{"formula": "3C-GeC", "xc": "DFT (PBE)", "average volume per atom [Å3/atom]": 12.3}
{"formula": "AlB5As6", "sg": "Pm", "xc": "DFT (PBE)", "average volume per atom [Å3/atom]": 15.5}
{"formula": "H16As3PF4", "sg": "Cm", "xc": "PBE+D3(BJ)", "average volume per atom [Å3/atom]": 24.8}
{"formula": "YTh3", "sg": "Pm-3m", "xc": "DFT (r2SCAN)", "average volume per atom [Å3/atom]": 32.4}
{"formula": "Sn3S5Se", "sg": "Cm", "xc": "PET-OMat-S+D3(BJ) (machine-learned potential)", "average volume per atom [Å3/atom]": 23.4}
{"formula": "Mg2ZnHgSeTe3", "sg": "Pm", "xc": "PBE+D3(BJ)", "average volume per atom [Å3/atom]": 30.3}
{"formula": "Zn5S3SeTe", "sg": "Imm2", "xc": "DFT (r2SCAN)", "average volume per atom [Å3/atom]": 21.8}
{"formula": "TaVTi2O8", "sg": "Immm", "xc": "PET-OMat-S (machine-learned potential)", "average volume per atom [Å3/atom]": 11.1}
{"formula": "Ir3NiPt2Cu3", "sg": "P31m", "xc": "DFT (PBE)", "average volume per atom [Å3/atom]": 13.7}
{"formula": "half-Heusler LuAuSn", "xc": "DFT (PBE)", "average volume per atom [Å3/atom]": 24.6, "experiment": "volume = 23.58 Å³/atom (diffraction)"}
{"formula": "CoFe", "sg": "R-3m", "xc": "MACE-MPA-0 (machine-learned potential)", "average volume per atom [Å3/atom]": 11.6, "experiment": "CoFe (Pm-3m): volume = 11.66 Å³/atom (diffraction)"}
{"formula": "Hf2ZrTiWN5", "sg": "Imm2", "xc": "DFT (PBEsol)", "average volume per atom [Å3/atom]": 10.7}
{"formula": "Ge3C", "sg": "P3m1", "xc": "DFT (PBEsol)", "average volume per atom [Å3/atom]": 17.1}
{"formula": "Mg2SiO4", "sg": "Pbam", "xc": "MACE-MPA-0 (machine-learned potential)", "average volume per atom [Å3/atom]": 9.1, "experiment": "Mg2SiO4 (Pnma): volume = 10.37 Å³/atom (diffraction)"}
{"formula": "Nb5S8", "sg": "C2/m", "xc": "PBE+D3(BJ)", "average volume per atom [Å3/atom]": 17.4}
{"formula": "EuMg2Bi2", "sg": "P-3m1", "xc": "PET-OMat-S (machine-learned potential)", "average volume per atom [Å3/atom]": 31.9, "experiment": "volume = 30.90 Å³/atom (173 K, diffraction)"}
{"formula": "BiS2", "sg": "C2/m", "xc": "PET-MAD-S 1.6 (machine-learned potential)", "average volume per atom [Å3/atom]": 25.1}
{"formula": "Zr2TiMoSi4", "sg": "Pm", "xc": "PET-MAD-S 1.6 (machine-learned potential)", "average volume per atom [Å3/atom]": 15.9}
{"formula": "Li4Sc2TaNbS8", "sg": "C2/m", "xc": "PET-OMAD-S (machine-learned potential)", "average volume per atom [Å3/atom]": 16.3}
{"formula": "alpha-PbO2-type GeO2", "sg": "Pbcn", "xc": "rigid-ion Morse (force field)", "average volume per atom [Å3/atom]": 9.3, "experiment": "GeO2 (P42/mnm): volume = 9.21 Å³/atom (diffraction)"}
{"formula": "SnPtS2Se2", "sg": "Pm", "xc": "MACE-MPA-0+D3(BJ) (machine-learned potential)", "average volume per atom [Å3/atom]": 21.8}
{"formula": "CdHgSSe", "sg": "P3m1", "xc": "Stillinger-Weber (force field)", "average volume per atom [Å3/atom]": 26.4}
{"formula": "KLaZr2O6", "sg": "P4/mmm", "xc": "r2SCAN+D3(BJ)-ATM", "average volume per atom [Å3/atom]": 14.0}
{"formula": "Ga8Te4SeS3", "sg": "P3m1", "xc": "PBE+D3(BJ)", "average volume per atom [Å3/atom]": 26.0}
{"formula": "CoAuZn2", "sg": "P4/mmm", "xc": "DFT (PBE)", "average volume per atom [Å3/atom]": 14.0}
{"formula": "HfGeSi4N8", "sg": "I-4", "xc": "DFT (PBE)", "average volume per atom [Å3/atom]": 10.9}
{"formula": "Si2GeN4", "sg": "Imma", "xc": "PET-MAD-S 1.6 (machine-learned potential)", "average volume per atom [Å3/atom]": 8.8}
{"formula": "Ag3Sn", "sg": "Pmmn", "xc": "DFT (PBEsol)", "average volume per atom [Å3/atom]": 18.1, "experiment": "volume = 18.49 Å³/atom (diffraction)"}
{"formula": "Mn2CoAu", "sg": "P4/mmm", "xc": "SevenNet-0 (machine-learned potential)", "remark": "not the ground state; doubtful: it relaxed to a cell whose proportions differ from the given one's by over 8%", "average volume per atom [Å3/atom]": 14.4}
{"formula": "Li4Cl3F", "sg": "Pm-3m", "xc": "DFT (PBE)", "average volume per atom [Å3/atom]": 15.2}
{"formula": "KNaTaAsO6", "sg": "F-43m", "xc": "MACE-MPA-0 (machine-learned potential)", "average volume per atom [Å3/atom]": 11.6}
{"formula": "Tl9SbAs2S9", "sg": "P3m1", "xc": "MACE-MPA-0 (machine-learned potential)", "average volume per atom [Å3/atom]": 29.2}